First-principles data

Q: What does Stillinger-Weber (force field) give for Hg2SeTe (I-42d) (remark: without LO-TO splitting)?
A: The highest phonon wavenumber at q = 0 (without LO–TO splitting) is 207 cm⁻¹.

Task: estimate the PET-MAD-S 1.6 (machine-learned potential) result for AgAl3Sb2Te2 (P-4m2).
Answer: isotropic shear modulus μ (Hill approximation) 21.31 GPa, modulus of elasticity (Hill average) 55.60 GPa, C11 80.33 GPa, C12 22.35 GPa, C13 38.08 GPa and C33 69.91 GPa

Q: What does HSE06 give for CuPPtTe2 (Cmc2_1)?
A: The computed VBM–CBM gap is 0.00 eV.

Q: What does PBEsol give for CaMg2Te3 (Immm)?
A: The atomic volume is 27.6 Å3/atom.

Q: What does HISS give for Cu2GeS2Se (Imm2) (+1% biaxial strain in the (001) plane) (remark: doubtful)?
A: The computed VBM–CBM gap is 1.19 eV.

Task: estimate the r2SCAN result for As3In6P2Sb (P-4m2).
Answer: lowest zone-center optical phonon frequency (negative if imaginary) 34.90 cm⁻¹

Q: What does PBEsol give for BaAlGaO4 (P1)?
A: The bulk modulus is 78 GPa.

Task: estimate the PBEsol+DMFT result for Ge2MoSi2W (Amm2).
Answer: max. long-lived d moment (PM state) 0.000 Bohr magnetons, largest equal-time local magnetic moment of any d shell 1.684 Bohr magnetons and quasiparticle mass renormalisation 1.034

Q: What does MACE-MPA-0 (machine-learned potential) give for AuGe2InLa (I-4m2) (remark: without LO-TO splitting)?
A: The highest phonon wavenumber at q = 0 (without LO–TO splitting) is 204 cm⁻¹.

Task: estimate the HSE06 result for Ag2CaSe2 (P-3m1).
Answer: computed minimum direct energy gap 1.476 eV

Q: What does r2SCAN give for In6Zr (Fm-3m)?
A: The N(E) within ~0.2 eV of E_F is 0.497 states/eV per atom.

Q: What does r2SCAN give for AlAs3In3Sb (Pmm2)?
A: The formation energy per atom is -0.38 eV per atom.

Task: estimate the Stillinger-Weber (force field) result for Cd4S2Se3Zn (R3m) (remark: without LO-TO splitting).
Answer: highest phonon wavenumber at q = 0 (without LO–TO splitting) 407 cm⁻¹

Task: estimate the MACE-MPA-0+D3(BJ) (machine-learned potential) result for InN6Sc2Y3 (C2/m) (+3.6% uniaxial strain along [010], other dimensions held).
Answer: ΔE vs. the undeformed cell 16.26 meV per atom and stress along the uniaxial loading direction (positive for tension) 10.01 GPa

Q: What does optB88-vdW+SOC give for NPtTa3 (Pm-3m)?
A: The N(E) within ~0.2 eV of E_F is 0.722 states/eV per atom.

Q: What does r2SCAN give for Al3As2GaP2 (Amm2) (+1.6% uniaxial strain along [100], other dimensions held)?
A: The ε_s is 10.6.

Q: What does GLLB-SC give for HfZr2S3Se3 (P3m1)?
A: The average electron effective mass is 0.66 m_e.

Task: estimate the AM05 result for Al2Bi3Ga3P2 (R3m) (remark: doubtful: it includes the strain energy of another functional's geometry).
Answer: formation energy per atom -0.05 eV per atom

Task: estimate the PBEsol result for Cu3NbSe3Te (R3m).
Answer: bulk modulus 40 GPa

Q: What does HSE06 give for VSiC2 (Pmn21) (on the lattice of WSiC2)?
A: The N(E) within ~0.2 eV of E_F is 0.093 states/eV per atom, the spin polarization near the Fermi level is 99.92 % and the largest on-site spin moment is 0.967 Bohr magnetons.

Task: estimate the PBEsol result for CsKNa2S2 (P4mm).
Answer: directionally averaged long-wavelength refractive index 1.954 and birefringence (n_e − n_o) 0.007

Task: estimate the HSE06 result for Cd2O3Sr (Immm).
Answer: computed minimum direct energy gap 2.035 eV

Task: estimate the PBEsol result for Mg2SiO4 (dimagnesium silicate) (Fd-3m) (remark: without LO-TO splitting).
Answer: highest phonon wavenumber at q = 0 (without LO–TO splitting) 808 cm⁻¹
Experimentally, it has a highest zone-centre phonon of 834 cm⁻¹ (Raman).

Q: What does PBEsol give for Lu2RhZr (P4/mmm)?
A: The C13 is 65.67 GPa, the C33 is 111.5 GPa, the C44 is 49.40 GPa, the Poisson's ratio (Hill) is 0.320, the polycrystalline longitudinal sound velocity is 3.610 km s⁻¹ and the transverse wave speed c_T in a polycrystalline solid is 1.859 km s⁻¹.

Task: estimate the TM result for Cu4Sb2Sr (R-3m) (remark: doubtful: the cell isn't fully relaxed).
Answer: atomic volume 18.7 Å3/atom

Task: estimate the PET-MAD-S 1.6 (machine-learned potential) result for NbZn (P21/m).
Answer: lowest zone-center optical phonon frequency (negative if imaginary) 104.5 cm⁻¹

Q: What does MACE-MPA-0 (machine-learned potential) give for CrS (chromium monosulfide) (P6_3/mmc) (on the lattice of CrSe)?
A: The lowest zone-center optical phonon frequency (negative if imaginary) is 73.67 cm⁻¹.

Task: estimate the HSE06 result for Al3GaS4Se2 (Cm) (on the lattice of Al3InS4Se2).
Answer: computed minimum direct energy gap 3.197 eV

Q: What does DD-RSH-CAM give for BaSSe3Sr5Te2 (Cm) (-2.4% uniaxial strain along [100])?
A: The computed VBM–CBM gap is 3.24 eV.

Q: What does LDA give for SrYAl4 (F-43m) (-0.5% biaxial strain in the (110) plane)?
A: The computed VBM–CBM gap is 0.00 eV.

Task: estimate the r2SCAN result for CuMnZn6 (P4/mmm) (-2% biaxial strain in the (001) plane).
Answer: lowest zone-center optical phonon frequency (negative if imaginary) 110.0 cm⁻¹

Task: estimate the rev-vdW-DF2 result for ScAg5Si (P4/mmm) (on the lattice of ScPt5Si).
Answer: N(E) within ~0.2 eV of E_F 0.562 states/eV per atom